DFT results

1. GePb₂ (space group I4̄m2, No. 119): DFT (PBE) calculated band gap 0.00 eV
2. InSe₂Ta (space group P6̄m2, No. 187), lattice fixed to that of TaInS₂: PW91 calculated band gap 0.00 eV
3. Ge₂SbScTe₅ (space group P3m1, No. 156), ε = +1.6% along [11̄00], all other strain components zero: DFT (LDA) calculated band gap 0.35 eV
4. MgO₃Zn₂ (space group Cm, No. 8), ordered Cm structure with 39% unlike-atom pairs: HSE06@PBE calculated band gap 3.29 eV [experiment: MgO3Zn2 (alloy, P63mc): band gap = 3.99 eV (film, optical transmission)]